Simulation summary

compound; space group; system; method; remark; computed band-gap energy [eV]; experiment
cubic Rb2Se; -; -; DFT-HSE06; -; 2.8; -
InB2N2P; P3m1, No. 156; -; DFT-PBE; -; 0.3; -
InN; -; at 1.5 GPa; TPSS; -; 0.0; InN (P63mc) at ambient pressure: band gap = 0.72 eV
CaGa4; Fmmm, No. 69; -; PBE+D4; -; 0.0; -
Al3P2As; I-4m2, No. 119; keeping the Ga3P2As lattice; DFT-PBE; -; 1.4; -
Föppl-structure LiO; -; at 6 GPa; HSEsol; -; 4.5; LiO (P63/mmc) at ambient pressure: optical gap = 3.0 eV (powder, 295 K, UV/Vis diffuse reflectance)
cubic CaF2; -; -; GW (G₀W₀@PBE); -; 10.6; band gap = 12.6 eV
In4P3As; R3m; -; DFT-r2SCAN; -; 0.7; -
TiSi2C3; I-4m2, No. 119; -; HSEsol; -; 1.6; -
AlSb; F-43m; -; DFT (LDA); -; 1.1; band gap = 1.62 eV (cubic, 298 K)
BaScGeH; P3m1, No. 156; keeping the BaAlGeH lattice; DFT (LDA); -; 0.8; -
cubic CdS; F-43m, No. 216; -; DFT-HSE06; -; 1.9; band gap = 2.5 eV (cubic, direct)
omeiite (OsAs2); -; -; B3PW91; -; 1.8; optical gap = 0.9 eV (300 K, direct)
GeC; R-3m, No. 166; (0001)-plane biaxial strain: -1.2%; HSE06@PBE; -; 1.0; -
CaMg2As2; P-3m1, No. 164; -; r²SCAN+rVV10; -; 1.6; -
RbO3Br; R3m, No. 160; (0001)-plane biaxial strain: -1%; HSE06@PBE; -; 5.2; -
cubic NiP2; -; -; DFT-HSE06; -; 0.0; NiP2 (C2/c): band gap = 0.73 eV (optical absorption edge at room temperature)
RuO2; P4_2/mnm, No. 136; +1% strain applied along the [001] axis; WC; -; 0.0; unstrained RuO2 (rutile, P42/mnm): band gap = 0 eV (metallic, no gap)
beta-Mg2Si; -; -1.5% strain applied along the [110] axis; DFT-PBEsol; doubtful: the gap is so narrow that the bands may be crossed or inverted; 0.0; unstrained Mg2Si (antifluorite, Fm-3m): band gap = 0.77 eV (0 K, indirect)
alpha-Sc; -; -3% strain applied along the [0001] axis; DFT-r2SCAN; -; 0.0; unstrained Sc (P63/mmc): band gap = 0 eV (a metal, no gap)
MgAg2Al; Fm-3m, No. 225; -; DFT-PBEsol; -; 0.0; -
NaCl; -; -; GW (G₀W₀@PBE); -; 8.1; band gap = 8.5 eV (NaCl structure, approximate value)
Cs4HF3; Pm-3m, No. 221; -; WC; -; 2.7; -
ordered In0.25Al0.75N; P3m1, No. 156; -; PBE0; -; 3.3; -